Relaxed structures from a DFT study of Rh on Si's site in Si2CN4 (Aea2)

They can include metastable forms and reference structures, such as a clean host or a free molecule. Learned potentials proposed many of the starting structures, and made any amorphous part.

A periodic cell (C12N48RhSi23, charge -5), relaxed in r2SCAN:
84
Lattice="10.9346 0 0 5.4673 -6.963 -7.2743 5.4673 6.963 -7.2743" pbc="T T T"
C 16.381 0.016 -14.337
C 11.152 -0.057 -14.172
N 13.568 -1.094 -11.991
C 13.568 0.118 -11.973
C 19.17 -0.019 -11.871
N 13.568 1.322 -11.892
N 19.407 -1.197 -11.836
N 18.925 1.164 -11.836
N 15.692 -2.887 -11.447
Si 7.596 -4.252 -9.669
Si 13.173 -4.142 -9.712
Si 10.457 -2.86 -9.731
Si 11.479 2.822 -9.691
Si 16.926 2.786 -9.67
Si 14.207 4.117 -9.65
Si 15.944 -2.971 -9.635
N 10.97 -1.23 -9.602
C 11.033 -0.03 -9.55
Si 8.74 4.129 -9.648
N 15.962 -1.142 -9.489
N 11.102 1.176 -9.456
C 16.285 0.004 -9.447
N 16.6 1.188 -9.339
N 11.652 -3.831 -8.955
N 8.992 -3.187 -8.987
N 14.312 -3.184 -8.946
N 12.982 3.145 -8.902
N 7.515 3.154 -8.934
N 10.253 3.739 -8.896
N 15.729 3.786 -8.927
Rh 6.242 -3.942 -8.002
Si 8.77 -2.736 -7.353
Si 11.469 -4.125 -7.265
Si 14.182 -2.8 -7.273
N 8.751 -1.003 -7.34
Si 7.669 2.859 -7.255
Si 15.864 4.202 -7.251
N 13.442 -1.225 -7.179
Si 13.079 2.817 -7.184
Si 10.429 4.114 -7.204
C 13.474 -0.023 -7.095
C 8.387 0.12 -7.139
N 10.784 5.784 -7.086
N 11.046 -5.748 -6.988
N 13.494 1.182 -6.968
N 8.057 1.261 -6.895
N 16.064 5.784 -6.928
N 6.156 -5.933 -6.832
N 12.983 -3.835 -6.506
N 10.301 -3.121 -6.524
N 15.605 -2.916 -6.47
N 6.154 3.188 -6.533
N 14.363 3.749 -6.522
N 8.855 3.872 -6.538
N 7.564 -3.352 -6.42
N 11.619 3.214 -6.418
N 10.909 1.167 -5.005
Si 7.639 -3.999 -4.914
Si 4.891 -2.783 -4.861
Si 6.051 2.815 -4.87
Si 8.714 4.283 -4.859
Si 13.135 -4.153 -4.831
Si 10.402 -2.808 -4.83
C 10.854 -0.005 -4.755
Si 14.238 4.106 -4.849
N 5.745 1.172 -4.632
N 10.801 -1.198 -4.501
C 5.467 0.003 -4.504
Si 11.389 2.787 -4.478
N 5.198 -1.158 -4.316
N 11.611 -3.807 -4.08
N 6.139 -3.729 -4.072
N 7.547 3.212 -4.112
N 13.059 3.178 -4.115
N 4.838 3.754 -4.13
N 3.408 -3.223 -4.033
N 8.906 -3.157 -4.039
N 11.193 2.33 -2.703
N 2.983 1.146 -2.473
C 2.923 -0.035 -2.278
N 7.989 1.152 -2.26
C 8.168 -0.035 -2.196
N 8.297 -1.232 -2.085
N 2.882 -1.236 -2.047

A periodic cell (C12N48RhSi23, charge -3, atomic moments summing to 1.7 μB), relaxed in r2SCAN with forces of up to 0.16 eV/Å left:
84
Lattice="10.9346 0 0 5.4673 -6.963 -7.2743 5.4673 6.963 -7.2743" pbc="T T T"
C 21.24 -0.163 -14.31
C 16.457 0.017 -14.32
N 19.315 -1.219 -11.899
C 19.145 -0.025 -11.87
C 13.661 0.086 -11.895
N 13.365 1.25 -11.944
N 13.967 -1.086 -11.786
N 18.942 1.158 -11.75
Si 7.719 -4.178 -9.691
Si 13.19 -4.135 -9.706
Si 10.458 -2.815 -9.722
Si 16.945 2.748 -9.671
Si 11.47 2.876 -9.704
Si 14.228 4.115 -9.684
Si 15.964 -2.951 -9.637
N 10.869 -1.172 -9.585
C 10.973 0.028 -9.559
Si 8.714 4.129 -9.648
N 11.077 1.23 -9.489
N 16.317 -1.278 -9.389
C 16.447 -0.086 -9.421
N 16.573 1.123 -9.4
N 17.131 -3.986 -9.101
N 8.954 -3.159 -8.98
N 11.678 -3.765 -8.942
N 14.405 -3.226 -8.933
N 7.529 3.112 -8.912
N 12.983 3.178 -8.928
N 15.734 3.728 -8.933
N 10.241 3.793 -8.903
Si 11.521 -4.113 -7.259
Si 8.812 -2.753 -7.304
Si 14.212 -2.773 -7.263
N 13.407 -1.225 -7.32
Si 13.135 2.795 -7.259
Si 15.907 4.131 -7.257
N 8.756 -1.035 -7.248
C 13.459 -0.031 -7.174
Si 7.71 2.843 -7.226
Si 10.431 4.163 -7.241
N 15.219 -6.066 -7.126
C 8.435 0.106 -7.07
N 11.102 -5.747 -7.033
Rh 5.85 -4.641 -7.002
N 13.492 1.169 -6.987
N 10.883 5.778 -7.003
N 5.413 5.69 -6.895
N 8.162 1.265 -6.842
N 13.026 -3.81 -6.491
N 7.603 -3.508 -6.504
N 10.334 -3.133 -6.515
N 15.646 -2.718 -6.452
N 6.178 3.126 -6.521
N 11.624 3.166 -6.495
N 14.373 3.742 -6.536
N 8.895 3.888 -6.507
Si 7.594 -4.033 -4.946
Si 14.239 4.112 -4.869
Si 13.169 -4.169 -4.821
Si 10.417 -2.856 -4.819
Si 4.888 -2.684 -4.816
Si 6.06 2.836 -4.843
Si 11.499 2.812 -4.801
Si 8.784 4.242 -4.815
C 10.952 -0.027 -4.583
N 5.765 1.208 -4.558
N 11.108 1.167 -4.611
N 10.79 -1.223 -4.503
C 5.439 0.058 -4.404
N 5.12 -1.085 -4.185
N 11.635 -3.838 -4.075
N 6.155 -3.62 -4.057
N 8.91 -3.215 -4.068
N 13.059 3.12 -4.135
N 7.552 3.268 -4.093
N 4.818 3.771 -4.114
N 10.281 3.804 -4.097
N 3.408 -3.199 -4.03
N 7.972 1.152 -2.356
N 2.849 1.174 -2.256
C 2.816 -0.027 -2.176
C 8.216 -0.021 -2.241
N 8.426 -1.206 -2.115
N 2.797 -1.234 -2.047

A periodic cell (C12N48RhSi23, charge -2, atomic moments summing to 0.9 μB), relaxed in r2SCAN with forces of up to 0.12 eV/Å left:
84
Lattice="10.9346 0 0 5.4673 -6.963 -7.2743 5.4673 6.963 -7.2743" pbc="T T T"
C 16.351 0.049 -14.327
C 10.914 -0.209 -13.741
N 10.948 0.898 -13.275
N 13.633 -1.193 -11.958
N 19.33 -1.212 -11.923
C 19.133 -0.019 -11.908
C 13.632 0.011 -11.829
N 18.897 1.161 -11.83
N 13.631 1.202 -11.633
Si 13.166 -4.153 -9.73
Si 7.604 -4.058 -9.69
Si 10.435 -2.835 -9.737
Si 15.823 -2.674 -9.748
Si 11.489 2.832 -9.721
Si 16.993 2.877 -9.724
Si 14.229 4.128 -9.698
Si 8.778 4.225 -9.733
N 15.811 -0.97 -9.595
N 10.773 -1.183 -9.52
C 10.92 0.015 -9.505
C 16.297 0.128 -9.531
N 11.053 1.214 -9.42
N 16.769 1.235 -9.415
N 17.13 -3.437 -9.08
N 11.658 -3.782 -8.978
N 8.957 -3.25 -8.975
N 14.345 -3.17 -8.998
N 13.009 3.147 -8.955
N 7.552 3.283 -8.964
N 10.289 3.848 -8.971
N 15.742 3.77 -8.954
Rh 5.909 -4.643 -7.453
Si 11.487 -4.101 -7.291
Si 8.757 -2.884 -7.283
Si 14.247 -2.866 -7.299
Si 7.716 2.792 -7.32
Si 13.136 2.784 -7.28
Si 15.921 4.077 -7.267
Si 10.418 4.177 -7.288
C 8.267 -0.025 -7.163
N 11.001 -5.715 -7.053
N 8.338 -1.225 -7.133
N 13.722 -1.246 -7.07
C 13.586 -0.052 -7.064
N 8.211 1.187 -7.148
N 13.428 1.148 -6.995
N 5.469 5.622 -6.955
N 10.756 5.812 -6.994
N 13.016 -3.85 -6.555
N 15.707 -3.166 -6.55
N 10.346 -3.047 -6.556
N 6.178 3.015 -6.56
N 8.894 3.801 -6.564
N 7.726 -3.923 -6.509
N 11.634 3.215 -6.533
N 14.387 3.713 -6.545
Si 7.731 -4.171 -4.873
Si 13.179 -4.15 -4.87
Si 4.992 -2.885 -4.922
Si 10.434 -2.759 -4.862
Si 6.029 2.75 -4.866
Si 14.237 4.111 -4.883
Si 8.705 4.186 -4.899
Si 11.457 2.893 -4.842
N 5.341 -1.233 -4.602
C 5.492 -0.044 -4.581
C 10.885 0.081 -4.596
N 10.976 1.285 -4.582
N 10.774 -1.12 -4.546
N 5.631 1.157 -4.48
N 10.246 3.932 -4.174
N 6.221 -3.772 -4.098
N 11.669 -3.724 -4.124
N 3.467 -3.192 -4.107
N 8.938 -3.149 -4.096
N 7.553 3.131 -4.144
N 13.024 3.136 -4.142
N 4.825 3.768 -4.143
N 2.98 -1.07 -2.254
C 8.209 -0.02 -2.171
C 2.581 0.069 -2.154
N 8.045 1.174 -2.17
N 8.36 -1.216 -2.109
N 2.158 1.205 -2.007

A periodic cell (C12N48RhSi23, charge -2, atomic moments summing to 0.9 μB), relaxed in r2SCAN with forces of up to 0.11 eV/Å left:
84
Lattice="10.9346 0 0 5.4673 -6.963 -7.2743 5.4673 6.963 -7.2743" pbc="T T T"
C 16.354 0.048 -14.352
C 10.872 -0.145 -13.645
N 10.887 0.919 -13.075
N 13.737 -1.166 -11.98
N 19.379 -1.176 -11.878
C 19.1 -0.003 -11.901
N 18.775 1.156 -11.857
C 13.652 0.03 -11.819
N 13.57 1.213 -11.596
Si 7.671 -4.11 -9.733
Si 13.178 -4.105 -9.724
Si 10.434 -2.801 -9.735
Si 15.895 -2.767 -9.72
Si 11.504 2.86 -9.732
Si 16.945 2.883 -9.729
Si 8.75 4.138 -9.726
Si 14.228 4.176 -9.724
N 10.79 -1.158 -9.516
N 16.142 -1.096 -9.506
C 10.953 0.038 -9.515
C 16.334 0.088 -9.511
N 16.501 1.284 -9.458
N 11.107 1.233 -9.439
N 17.126 -3.699 -9.095
N 11.66 -3.754 -8.983
N 8.941 -3.197 -8.987
N 14.366 -3.122 -8.992
N 7.537 3.165 -8.968
N 13.018 3.201 -8.963
N 10.273 3.818 -8.97
N 15.752 3.867 -8.968
Rh 5.892 -4.68 -7.336
Si 11.49 -4.096 -7.302
Si 8.734 -2.901 -7.292
Si 14.228 -2.79 -7.295
Si 7.693 2.775 -7.301
Si 13.157 2.844 -7.29
Si 10.41 4.172 -7.299
Si 15.922 4.174 -7.279
N 11.041 -5.72 -7.078
N 8.288 -1.258 -7.065
N 13.623 -1.188 -7.127
C 8.194 -0.058 -7.089
C 13.573 0.013 -7.091
N 8.102 1.151 -7.058
N 13.501 1.219 -6.996
N 5.414 5.746 -6.983
N 10.725 5.815 -7.022
N 13.012 -3.81 -6.559
N 10.32 -3.074 -6.567
N 6.17 3.107 -6.558
N 8.9 3.773 -6.562
N 14.39 3.797 -6.557
N 7.719 -3.991 -6.534
N 15.692 -3.034 -6.545
N 11.646 3.238 -6.545
Si 7.706 -4.166 -4.874
Si 13.149 -4.144 -4.878
Si 4.953 -2.831 -4.905
Si 10.419 -2.757 -4.88
Si 6.037 2.797 -4.87
Si 11.485 2.897 -4.859
Si 8.736 4.188 -4.896
Si 14.25 4.155 -4.886
N 10.734 -1.114 -4.593
C 5.45 -0.003 -4.555
C 10.909 0.079 -4.636
N 11.066 1.274 -4.618
N 5.194 -1.175 -4.495
N 5.695 1.183 -4.537
N 13.036 3.187 -4.163
N 10.264 3.896 -4.157
N 6.217 -3.702 -4.103
N 11.654 -3.697 -4.123
N 3.458 -3.252 -4.098
N 8.927 -3.148 -4.116
N 7.555 3.18 -4.135
N 4.828 3.79 -4.138
C 2.715 -0.003 -2.25
N 2.864 -1.204 -2.211
N 8.321 -1.168 -2.198
C 8.214 0.032 -2.205
N 2.55 1.19 -2.236
N 8.095 1.232 -2.152

A periodic cell (C12N48RhSi23, atomic moments summing to 0.9 μB), relaxed in r2SCAN with forces of up to 0.12 eV/Å left:
84
Lattice="10.9346 0 0 5.4673 -6.963 -7.2743 5.4673 6.963 -7.2743" pbc="T T T"
C 21.442 -0.151 -14.359
C 16.43 0.008 -14.311
N 19.287 -1.213 -11.896
C 13.639 0.006 -11.897
C 19.153 -0.012 -11.873
N 13.461 1.196 -11.924
N 13.798 -1.188 -11.814
N 19.009 1.184 -11.788
Si 13.162 -4.184 -9.716
Si 7.7 -4.123 -9.683
Si 10.463 -2.813 -9.723
Si 15.846 -2.742 -9.705
Si 11.483 2.826 -9.699
Si 17.001 2.829 -9.705
Si 14.232 4.11 -9.685
Si 8.781 4.203 -9.698
N 10.818 -1.185 -9.459
C 10.946 0.013 -9.47
N 15.998 -1.091 -9.422
C 16.39 0.047 -9.445
N 11.066 1.213 -9.421
N 16.768 1.189 -9.405
N 11.665 -3.781 -8.957
N 17.164 -3.583 -9.022
N 8.967 -3.211 -8.97
N 14.383 -3.246 -8.948
N 13.002 3.148 -8.943
N 7.552 3.267 -8.943
N 15.739 3.716 -8.946
N 10.291 3.83 -8.944
Rh 5.92 -4.463 -7.322
Si 11.482 -4.144 -7.279
Si 14.199 -2.858 -7.281
Si 8.783 -2.796 -7.305
Si 7.734 2.842 -7.285
Si 13.147 2.777 -7.266
Si 15.905 4.041 -7.273
Si 10.451 4.163 -7.259
N 15.615 -5.944 -7.094
N 8.434 -1.154 -7.137
C 13.629 -0.05 -7.055
C 8.308 0.041 -7.119
N 11.022 -5.751 -7.03
N 13.74 -1.25 -7.033
N 13.506 1.149 -7.016
N 8.196 1.241 -7.05
N 5.397 5.66 -6.99
N 10.896 5.768 -6.982
N 13.003 -3.845 -6.525
N 7.599 -3.731 -6.525
N 10.301 -3.13 -6.533
N 15.707 -3.11 -6.507
N 6.203 3.104 -6.532
N 11.64 3.155 -6.512
N 14.388 3.725 -6.526
N 8.916 3.846 -6.528
Si 7.692 -4.114 -4.872
Si 14.238 4.127 -4.859
Si 13.18 -4.155 -4.842
Si 4.973 -2.806 -4.843
Si 10.433 -2.808 -4.848
Si 6.045 2.8 -4.85
Si 11.488 2.823 -4.824
Si 8.758 4.174 -4.849
N 10.788 -1.179 -4.559
C 5.494 0.003 -4.574
C 10.925 0.019 -4.574
N 5.363 -1.193 -4.539
N 5.613 1.202 -4.537
N 11.052 1.218 -4.52
N 6.181 -3.782 -4.1
N 11.66 -3.776 -4.105
N 3.448 -3.153 -4.091
N 8.925 -3.192 -4.088
N 13.046 3.115 -4.105
N 7.563 3.161 -4.116
N 4.836 3.805 -4.127
N 10.288 3.849 -4.112
N 2.984 -1.099 -2.199
C 8.207 -0.046 -2.191
N 7.966 1.13 -2.237
N 8.44 -1.227 -2.088
C 2.651 0.049 -2.075
N 2.289 1.202 -1.891

A periodic cell (C12N48RhSi23, charge -5), relaxed in r2SCAN with forces of up to 0.18 eV/Å left:
84
Lattice="10.9346 0 0 5.4673 -6.963 -7.2743 5.4673 6.963 -7.2743" pbc="T T T"
C 16.408 0.07 -14.35
C 21.466 0.076 -14.077
N 20.677 0.599 -13.115
C 19.654 0.188 -12.298
N 19.46 -1.096 -11.987
N 13.864 -1.142 -11.856
C 13.642 0.051 -11.839
N 18.836 1.114 -11.774
N 13.424 1.229 -11.744
Si 7.667 -4.143 -9.703
Si 13.172 -4.112 -9.718
Si 15.97 -2.94 -9.654
Si 10.411 -2.804 -9.73
Si 16.963 2.772 -9.711
Si 11.49 2.876 -9.727
Si 8.743 4.149 -9.71
Si 14.255 4.125 -9.701
N 16.349 -1.257 -9.46
N 10.801 -1.155 -9.522
C 16.475 -0.061 -9.465
C 10.935 0.042 -9.535
N 11.085 1.241 -9.468
N 16.565 1.151 -9.388
N 17.076 -4.021 -9.065
N 11.664 -3.732 -8.964
N 8.924 -3.168 -8.961
N 14.381 -3.161 -8.995
N 7.547 3.157 -8.952
N 13.004 3.189 -8.952
N 15.752 3.753 -8.954
N 10.268 3.814 -8.939
Si 11.517 -4.057 -7.273
Si 8.751 -2.839 -7.269
Si 14.242 -2.805 -7.291
N 13.494 -1.211 -7.317
Si 13.172 2.83 -7.271
Si 7.708 2.859 -7.274
Si 10.44 4.193 -7.275
Si 15.922 4.252 -7.282
C 13.483 -0.018 -7.181
N 11.046 -5.694 -7.08
N 8.482 -1.131 -7.12
C 8.295 0.052 -7.073
N 5.4 5.825 -7.13
Rh 16.162 -5.002 -7.01
N 13.44 1.184 -7.003
N 8.133 1.252 -6.96
N 10.815 5.83 -7.04
N 14.416 3.737 -6.559
N 7.655 -3.778 -6.521
N 13.015 -3.77 -6.524
N 10.343 -3.055 -6.537
N 15.706 -2.756 -6.532
N 6.202 3.211 -6.544
N 11.654 3.232 -6.526
N 8.921 3.854 -6.529
Si 13.203 -4.252 -4.851
Si 7.645 -4.087 -4.929
Si 4.924 -2.751 -4.889
Si 6.035 2.848 -4.881
Si 14.261 4.289 -4.904
Si 10.446 -2.807 -4.835
Si 11.545 2.889 -4.827
Si 8.776 4.199 -4.84
N 5.735 1.197 -4.694
N 11.169 1.226 -4.659
C 10.974 0.038 -4.614
N 10.767 -1.151 -4.527
C 5.475 0.03 -4.519
N 5.224 -1.127 -4.292
N 11.661 -3.775 -4.098
N 6.187 -3.655 -4.086
N 3.433 -3.172 -4.086
N 8.931 -3.183 -4.09
N 7.556 3.203 -4.126
N 13.068 3.239 -4.136
N 4.825 3.762 -4.109
N 10.28 3.819 -4.122
N 2.808 1.197 -2.363
N 7.964 1.177 -2.261
N 8.408 -1.193 -2.158
C 2.821 0.001 -2.241
C 8.21 -0.003 -2.221
N 2.872 -1.204 -2.094

A periodic cell (C12N48RhSi23, charge -3, atomic moments summing to 1.8 μB), relaxed in r2SCAN with forces of up to 0.16 eV/Å left:
84
Lattice="10.9346 0 0 5.4673 -6.963 -7.2743 5.4673 6.963 -7.2743" pbc="T T T"
C 16.383 0.053 -14.32
C 21.49 0.051 -14.068
N 20.738 0.739 -13.287
C 19.704 0.272 -12.33
N 19.676 -0.997 -12.053
N 13.856 -1.179 -11.878
C 13.63 0.008 -11.814
N 18.907 1.176 -11.833
N 13.398 1.183 -11.677
Si 7.694 -4.129 -9.749
Si 13.157 -4.12 -9.701
Si 15.953 -2.929 -9.666
Si 10.404 -2.797 -9.699
Si 16.952 2.775 -9.721
Si 11.474 2.862 -9.702
Si 14.236 4.132 -9.712
Si 8.724 4.164 -9.688
C 16.465 -0.064 -9.472
C 10.923 0.039 -9.466
N 16.35 -1.264 -9.437
N 10.786 -1.159 -9.441
N 16.556 1.147 -9.434
N 11.068 1.237 -9.415
N 17.096 -4.006 -9.076
N 11.644 -3.748 -8.956
N 8.902 -3.171 -8.95
N 14.382 -3.179 -8.964
N 12.997 3.198 -8.954
N 15.747 3.768 -8.966
N 7.53 3.15 -8.948
N 10.257 3.828 -8.942
Si 11.477 -4.076 -7.271
Si 8.677 -2.901 -7.258
Si 14.221 -2.782 -7.279
Si 7.687 2.812 -7.271
Si 13.185 2.875 -7.272
Si 10.423 4.18 -7.272
Si 15.926 4.254 -7.308
Rh 5.604 -4.917 -7.159
N 13.679 -1.15 -7.204
N 5.441 5.876 -7.206
C 13.619 0.047 -7.115
N 11.053 -5.713 -7.048
N 8.289 -1.23 -7.017
C 8.158 -0.033 -7.035
N 8.029 1.175 -6.989
N 13.545 1.249 -6.983
N 10.766 5.817 -7.001
N 14.408 3.843 -6.569
N 7.605 -3.951 -6.531
N 12.98 -3.737 -6.532
N 10.272 -3.095 -6.537
N 15.681 -3.015 -6.501
N 6.188 3.242 -6.534
N 11.66 3.236 -6.534
N 8.916 3.782 -6.525
Si 13.18 -4.178 -4.856
Si 7.643 -4.15 -4.887
Si 4.92 -2.776 -4.86
Si 6.015 2.862 -4.865
Si 14.288 4.344 -4.901
Si 10.416 -2.797 -4.848
Si 11.546 2.892 -4.845
Si 8.764 4.156 -4.845
N 5.679 1.219 -4.677
N 10.743 -1.143 -4.563
C 5.462 0.036 -4.582
C 11.001 0.039 -4.626
N 11.258 1.218 -4.644
N 5.246 -1.14 -4.43
N 11.64 -3.767 -4.109
N 6.16 -3.715 -4.083
N 8.9 -3.184 -4.106
N 3.412 -3.135 -4.074
N 7.54 3.185 -4.108
N 13.052 3.339 -4.147
N 4.818 3.799 -4.09
N 10.269 3.79 -4.115
N 2.798 1.208 -2.438
C 2.818 0.014 -2.276
N 8.408 -1.19 -2.166
C 8.213 0 -2.205
N 8.001 1.187 -2.196
N 2.861 -1.183 -2.081

A periodic cell (C12N48RhSi23, charge -4, atomic moments summing to 1 μB), relaxed in r2SCAN with forces of up to 0.16 eV/Å left:
84
Lattice="10.9346 0 0 5.4673 -6.963 -7.2743 5.4673 6.963 -7.2743" pbc="T T T"
C 16.399 0.062 -14.331
C 10.661 0.056 -14.117
N 20.711 0.659 -13.325
C 19.718 0.237 -12.383
N 19.63 -1.031 -12.055
N 13.871 -1.16 -11.865
N 18.931 1.156 -11.859
C 13.635 0.026 -11.811
N 13.402 1.201 -11.678
Si 7.671 -4.148 -9.731
Si 13.165 -4.108 -9.698
Si 15.962 -2.946 -9.653
Si 10.396 -2.803 -9.704
Si 16.953 2.766 -9.718
Si 11.472 2.875 -9.715
Si 14.242 4.132 -9.711
Si 8.722 4.156 -9.691
N 16.356 -1.27 -9.456
N 10.763 -1.154 -9.469
C 16.475 -0.073 -9.474
C 10.915 0.042 -9.493
N 16.567 1.139 -9.42
N 11.078 1.239 -9.443
N 17.081 -4.029 -9.069
N 11.65 -3.735 -8.954
N 8.9 -3.184 -8.951
N 14.384 -3.168 -8.965
N 12.991 3.208 -8.955
N 15.743 3.75 -8.965
N 7.533 3.141 -8.947
N 10.251 3.818 -8.935
Si 11.498 -4.062 -7.268
Si 8.682 -2.902 -7.258
Si 14.228 -2.741 -7.281
N 13.52 -1.154 -7.312
Si 7.692 2.816 -7.267
Si 13.174 2.871 -7.274
Si 10.42 4.187 -7.27
Si 15.934 4.247 -7.299
C 13.52 0.039 -7.17
N 5.499 5.82 -7.188
N 11.079 -5.706 -7.059
Rh 5.469 -4.961 -7.024
N 8.342 -1.212 -7.044
C 8.208 -0.017 -7.043
N 8.089 1.192 -6.979
N 13.495 1.238 -6.988
N 10.772 5.827 -7.017
N 14.412 3.8 -6.569
N 7.595 -3.915 -6.529
N 13.002 -3.726 -6.532
N 10.282 -3.098 -6.534
N 15.692 -2.783 -6.506
N 6.188 3.201 -6.533
N 11.652 3.242 -6.529
N 8.911 3.805 -6.523
Si 13.2 -4.203 -4.864
Si 7.628 -4.132 -4.899
Si 4.912 -2.723 -4.86
Si 6.024 2.855 -4.861
Si 14.281 4.32 -4.908
Si 10.428 -2.811 -4.843
Si 11.543 2.891 -4.837
Si 8.768 4.174 -4.84
N 5.718 1.21 -4.655
N 11.227 1.215 -4.661
N 10.768 -1.157 -4.557
C 10.999 0.031 -4.629
C 5.467 0.042 -4.489
N 5.225 -1.118 -4.266
N 11.649 -3.79 -4.11
N 6.159 -3.678 -4.085
N 8.906 -3.182 -4.106
N 3.413 -3.145 -4.074
N 7.545 3.202 -4.106
N 13.054 3.308 -4.142
N 4.816 3.781 -4.092
N 10.269 3.793 -4.113
N 2.804 1.194 -2.432
C 2.808 0.002 -2.264
N 8.426 -1.183 -2.163
C 8.222 0.005 -2.207
N 7.992 1.19 -2.215
N 2.847 -1.197 -2.076

A periodic cell (C24N96RhSi47, charge -1), relaxed in r2SCAN:
168
Lattice="0 -13.9259 0 0 0 -14.5487 10.9346 -6.963 -7.2743" pbc="T T T"
N 10.805 -8.231 -21.57
N 10.241 -17.175 -21.068
Si 7.657 -18.099 -19.401
Si 10.428 -16.83 -19.427
Si 8.758 -9.811 -19.413
N 8.418 -8.175 -19.175
C 8.173 -6.993 -19.167
N 10.752 -15.177 -19.138
N 7.901 -5.82 -19.097
N 10.266 -10.185 -18.66
N 8.9 -17.17 -18.649
N 7.525 -10.747 -18.647
Si 8.741 -16.758 -16.995
Si 7.686 -11.1 -16.971
Si 10.425 -9.787 -16.994
Si 4.954 -9.74 -16.973
Si 5.967 -4.084 -16.975
N 8.365 -15.121 -16.759
C 8.201 -13.927 -16.759
N 10.797 -8.159 -16.761
N 8.03 -12.733 -16.7
N 5.292 -8.098 -16.706
C 5.421 -6.899 -16.727
N 5.538 -5.697 -16.687
N 7.495 -17.69 -16.236
N 10.249 -17.107 -16.225
N 6.186 -10.693 -16.224
N 3.473 -10.173 -16.228
N 8.915 -10.14 -16.231
N 4.78 -3.059 -16.231
Rh 0.525 -11.534 -14.666
Si 7.648 -18.05 -14.567
Si 10.395 -16.731 -14.557
Si 3.254 -9.793 -14.553
Si 8.751 -9.762 -14.56
Si 2.227 -4.131 -14.569
Si 4.924 -16.682 -14.538
Si 6.01 -11.049 -14.548
N 2.854 -8.154 -14.35
C 2.763 -6.953 -14.399
N 2.688 -5.746 -14.4
N 10.736 -15.092 -14.307
C 5.451 -13.867 -14.294
C 10.917 -13.901 -14.311
N 5.626 -12.675 -14.292
N 8.364 -8.138 -14.313
C 8.18 -6.947 -14.336
N 7.989 -5.758 -14.3
N 5.273 -15.058 -14.236
N 6.144 -17.666 -13.81
N 8.878 -17.103 -13.823
N 2.157 -10.834 -13.775
N 7.535 -10.723 -13.801
N 4.807 -10.068 -13.803
N 10.264 -10.101 -13.801
N 0.698 -3.872 -13.811
N 3.416 -3.145 -13.795
C 0.009 -0.169 -13.772
N 0.15 -13.001 -13.276
Si 8.703 -16.711 -12.158
Si 2.224 -11.144 -12.108
Si 7.687 -11.075 -12.123
Si 4.936 -9.751 -12.118
Si 10.411 -9.728 -12.125
Si 0.546 -4.214 -12.13
Si 5.986 -4.112 -12.135
Si 3.245 -2.802 -12.118
N 8.217 -15.1 -11.978
C 10.898 -20.82 -11.879
C 8.151 -13.899 -11.93
N 10.781 -8.096 -11.871
C 0.004 -7.027 -11.878
C 5.456 -6.932 -11.885
N 5.592 -5.734 -11.883
N 2.829 -15.123 -11.834
C 2.758 -13.917 -11.787
N 8.073 -12.697 -11.836
N 5.32 -8.127 -11.825
N 0.183 -5.829 -11.821
N 2.707 -12.719 -11.664
N 7.508 -17.701 -11.391
N 10.23 -16.985 -11.413
N 6.168 -10.721 -11.38
N 3.432 -10.117 -11.366
N 8.9 -10.101 -11.374
N 2.057 -3.818 -11.379
N 4.775 -3.143 -11.381
N 0.726 -10.753 -11.342
Si 7.661 -18.067 -9.714
Si 4.934 -16.73 -9.704
Si 10.336 -16.587 -9.723
Si 0.548 -11.11 -9.687
Si 6.006 -11.096 -9.709
Si 3.272 -9.777 -9.694
Si 8.737 -9.779 -9.686
Si 2.212 -4.147 -9.698
N 10.327 -14.891 -9.57
C 0.019 -13.926 -9.467
C 5.465 -13.914 -9.468
C 10.814 -13.793 -9.507
C 8.176 -6.969 -9.461
N 8.014 -5.774 -9.452
N 5.3 -15.107 -9.422
N 0.177 -12.734 -9.374
N 5.629 -12.721 -9.45
N 2.905 -8.151 -9.401
N 8.329 -8.164 -9.414
C 2.749 -6.957 -9.433
N 2.596 -5.761 -9.395
N 6.143 -17.71 -8.962
N 8.873 -17.124 -8.957
N 7.523 -10.766 -8.954
N 3.418 -3.16 -8.957
N 2.057 -10.737 -8.928
N 4.794 -10.133 -8.948
N 10.246 -10.147 -8.949
N 0.7 -3.783 -8.946
Si 8.764 -16.805 -7.266
Si 7.67 -11.156 -7.28
Si 2.206 -11.076 -7.252
Si 4.953 -9.776 -7.274
Si 10.42 -9.824 -7.262
Si 0.541 -4.124 -7.267
Si 5.987 -4.138 -7.284
Si 3.267 -2.791 -7.284
N 8.34 -15.178 -6.982
N 2.89 -15.092 -7.027
C 8.175 -13.987 -7.038
C 2.73 -13.897 -7.026
N 7.988 -12.793 -7.036
N 2.569 -12.704 -6.961
N 5.341 -8.155 -6.998
C 5.45 -6.955 -7.047
N 5.552 -5.754 -7.035
N 0.158 -5.744 -6.981
N 7.502 -17.756 -6.532
N 6.162 -10.755 -6.527
N 0.69 -10.704 -6.513
N 8.901 -10.219 -6.525
N 3.434 -10.107 -6.521
N 2.057 -3.759 -6.524
N 4.782 -3.148 -6.533
Si 4.945 -16.699 -4.862
Si 6.004 -11.073 -4.845
Si 0.516 -11.039 -4.827
Si 3.277 -9.747 -4.846
Si 2.221 -4.092 -4.842
N 5.343 -15.076 -4.618
C 5.465 -13.879 -4.61
N 0.075 -12.657 -4.558
N 2.864 -8.12 -4.578
C 2.744 -6.918 -4.602
N 2.621 -5.717 -4.57
N 5.579 -12.68 -4.535
N 6.145 -17.675 -4.104
N 2.081 -10.763 -4.123
N 4.807 -10.071 -4.109
N 0.701 -3.729 -4.105
N 3.418 -3.08 -4.103
Si 2.132 -10.981 -2.406
Si 0.569 -4.082 -2.426
Si 3.264 -2.675 -2.43
N 2.904 -14.938 -2.202
C 2.527 -13.799 -2.063
N 0.351 -5.722 -2.126
N 2.126 -12.655 -1.879
N 0.729 -10.356 -1.761
N 2.06 -3.646 -1.671
